First-principles data

Formula, Space group, System, observed, Functional, Calculated electronic band gap [eV]
SnTiO4, P-3m1, -, -, HSE03, 3.9
ordered HfS0.5Se1.5, P3m1, "biaxial ε_∥ = +2%, (0001) plane", "unstrained HfS0.5Se1.5 (alloy, P-3m1): band gap 1.35 eV (300 K, optical absorption edge)", HSE06, 1.2
Zr2PbBaO6, Pmm2, +6.75% [001]/[100] shear strain, -, HSE06@PBE, 5.0
ordered AlAs0.75Sb0.25, Cm, "biaxial ε_∥ = +1.5%, (010) plane", -, MS2, 1.2
ordered Mg0.5Zn0.5O, R-3m, -, Mg0.5Zn0.5O (alloy): band gap 4.5 eV (film), LDA, 2.9
ordered Hf0.5Zr0.5Br4, P2, -, -, LAK, 3.2
Co2LaGeSi, I4mm, "biaxial ε_∥ = -0.75%, (110) plane", -, revPBE, 0.0
Ni2PdCo, C2/m, uniaxial strain ε = -1% along [100], -, PBEsol, 0.0